Simulation summary

compound  symmetry  case  theory  result  lab value
Cu2InAlS2Te2  P1, No. 1  -  r2SCAN  mass per unit volume 5.112 g cm⁻³; mean nearest-neighbour (NN) spacing 2.398 angstrom; unit-cell parameter a 5.746 angstrom; b 5.774 angstrom; lattice constant c 7.016 angstrom; average distance between Te and its 4 nearest neighbours 2.652 angstrom  -
Rb4CuAgP2  C2/m, No. 12  superlattice with 1/1 periodicity  PET-OMAD-S (machine-learned potential)  largest normal-mode wavenumber at the simulation cell's Brillouin-zone center 327.1 cm⁻¹  -
Cu3Sn  P63/mmc, No. 194  -  SCAN+rVV10  cell volume per atom 13.7 Å³ per atom  Cu3Sn (Cmcm): volume 14.27 Å³/atom (293 K, diffraction)
Ni2Zn2Ge  P-3m1, No. 164  -  MACE-MPA-0 (machine-learned potential)  ΔEf -0.23 eV atom⁻¹  -